Calculated properties

Q: What does PET-MAD-S 1.6+D3(BJ) (machine-learned potential) give for the platinum thallium bismuth iodide Pt₄Tl₂Bi₃I₃ (Cm)?
A: The enthalpy of formation is -0.35 eV atom⁻¹.

Task: estimate the GGA-PBEsol result for an intermetallic IrSn₂(111) slab (Fm3̄m) (11.0 Å thick).
Answer: γ_surf 0.88 J m-2

When AlN (P63mc) is measured, the ionisation energy is 9.5 eV (air-exposed epitaxial film, unchanged after sputter and anneal, synchrotron ARUPS).
Q: What does BLYP give for a wurtzite AlN(101̄0) slab (16.3 Å thick)?
A: The ionization energy is 5.25 eV.

Task: estimate the PW91 result for fcc Cd.
Answer: electronic density of states near the Fermi level (within about 0.2 eV) 0.348 states/eV per atom and ⟨vF⟩ 15.04 10⁵ m/s

Task: estimate the GGA-PBEsol result for a fluorite-type Sn₂Pt(111) slab (15.1 Å thick).
Answer: computed energy band gap 0.00 eV

Task: estimate the rSCAN result for an atomically thin sheet of gold bromide AuBr (P4₂/ncm) (N = 5 layers).
Answer: conduction band minimum below the vacuum level 3.77 eV

Q: What does GGA-PBEsol give for a neutral Mg vacancy (site 2 of 2) in Mg2CdZn3O6 (R3) (24-atom cell)?
A: The total spin moment per cell is 1.997 Bohr magnetons and the largest atomic spin magnetic moment is 0.335 Bohr magnetons.

Q: What does PET-OMat-S (machine-learned potential) give for ordered BiTa₀.₅Nb₁.₅Ge₂Sb (I4mm)?
A: The shear modulus (VRH average) is 68.07 GPa, the Hill-averaged Young's modulus is 170.9 GPa, the highest phonon frequency at q = 0 for the cell used in the calculation is 239.5 cm^-1, the ΔH_mix relative to BiNb₂Ge₂Sb (P4mm) and BiTa₂Ge₂Sb (P4mm) is -3.355 meV/atom, the Poisson's ratio from the Hill-averaged bulk and shear moduli is 0.255 and the polycrystalline P-wave velocity is 4.621 km/s.

Q: What does HSE03 give for VBi₂SbO₈ (P1̄)?
A: The computed energy band gap is 2.04 eV.

Q: What does MACE-MPA-0 (machine-learned potential) give for a (001) slab of barium silicide BaSi (Cmcm) (8.3 Å thick)?
A: The γ_surf is 0.47 J m-2.

Experiment gives In (I4/mmm) a work function of 4.12 eV.
Task: estimate the GGA-PBE result for a bcc In(111) slab (4.3 Å thick).
Answer: work function 4.02 eV

Task: estimate the GGA-PBEsol result for ZnCuSTe (R3m).
Answer: electronic density of states near the Fermi level (within about 0.2 eV) 0.386 states/eV per atom and ⟨vF⟩ 4.853 10⁵ m/s

Q: What does GGA-PBEsol give for a (100) slab of lithium magnesium zirconium oxide Li₂MgZrO₄ (I4̄m2) (10.5 Å thick)?
A: The conduction band minimum below the vacuum level is 2.21 eV.

Q: What does r²SCAN+D3(BJ) give for an indium atom occupying a copper lattice site (InCu) in CuLaBaBO₅ (P4bm) (sublattice concentration 1/4)?
A: The electronic density of states near the Fermi level (within about 0.4 eV) is 0.045 states/eV per atom.

Task: estimate the HSE06@PBE result for the (010) surface of HfZrO4 (Pmmn) (3.6 Å film).
Answer: computed energy band gap 5.53 eV

Task: estimate the GGA-PBE result for a zincblende BiGa(110) slab (13.4 Å thick) (remark: doubtful).
Answer: work function 4.05 eV

Task: estimate the GGA-PBEsol result for a palladium atom occupying a nickel lattice site (PdNi) (next to 2 Ge, 4 Ni and 4 Si) in Ni₃PtGeSi₃ (Pm) (16.7% Pd-doped).
Answer: a-axis length 5.323 Å, unit-cell edge length b 3.455 Å, c lattice constant 5.793 Å, mean distance between the dopant and its 10 nearest neighbours 2.580 Å and atomic volume change ΔΩ/Ω0 2.887 %

Task: estimate the PET-OMat-S+D3(BJ) (machine-learned potential) result for a sheet of WSeTe (Pm) (1 layer).
Answer: energy of cleavage 0.57 J m-2

Task: estimate the r²SCAN+SOC result for a (010) slab of hafnium zirconium titanium nitride HfZrTiN₃ (Imm2) (6.7 Å thick).
Answer: work function 2.30 eV

Q: What does GGA-PBE give for an ordered In₀.₅Ga₀.₂₅Al₀.₂₅N(112̄0) slab (P3m1) (8.4 Å thick)?
A: The ionization energy is 5.31 eV.

Q: What does DFT-LDA give for an intermetallic ZrGa₃(100) slab (I4/mmm) (5.8 Å thick)?
A: The computed energy band gap is 0.00 eV.

Task: estimate the GGA-PBEsol result for Ruddlesden-Popper CoNdSrO₄ (I4mm).
Answer: a-axis length 3.734 Å, c lattice constant 12.04 Å, crystal density 7.019 g/cm^3, ⟨dNN⟩ 2.043 Å and mean nearest-neighbour (NN) distance of cobalt for a coordination number of 6 1.913 Å

Task: estimate the PW91 result for a titanium atom occupying a niobium lattice site (TiNb) in tantalum niobium carbide Ta₂NbC₃ (C2/m) (sublattice concentration 1/5) (remark: doubtful: it includes the strain energy of another functional's geometry).
Answer: substitution energy E_sub -0.96 eV

Task: estimate the GGA-PBEsol result for a (010) slab of mohite (SnCu₂S₃) (11.4 Å thick).
Answer: ⟨dNN⟩ 2.282 Å, separation of the film's two opposite outermost atomic planes 9.885 Å and minimum nearest-neighbour distance 2.199 Å